Computed values

With HSEsol, we obtain for Cd2CaAs2 (P-3m1, trigonal) a calculated smallest valence-to-conduction band gap at the same k-point of 0.886 eV.
With DFT (PBEsol), we obtain for Na2CdSiSe4 (I-42m) a calculated smallest valence-to-conduction band gap at the same k-point of 1.919 eV.
Calculations on B3 BeSe (-1.2% biaxial strain in the (111) plane) with CAM-B3LYP yield a calculated smallest valence-to-conduction band gap at the same k-point of 8.539 eV, a total energy per atom referenced to zero strain of 4.159 meV atom⁻¹ and a ⟨σ∥⟩ (tension positive) of -2.582 GPa. In experiments on unstrained BeSe (zincblende, F-43m), the smallest direct gap is 5.5 eV (direct gap at zone centre).
With HSE06 hybrid DFT, we obtain for scheelite-type CaMoO4 (I41/a) (+2% uniaxial strain along [001], other dimensions held) a calculated smallest valence-to-conduction band gap at the same k-point of 4.904 eV. Experimentally, unstrained CaMoO4 (I41/a) has a band gap of 4.76 eV (single crystal, optical absorption edge).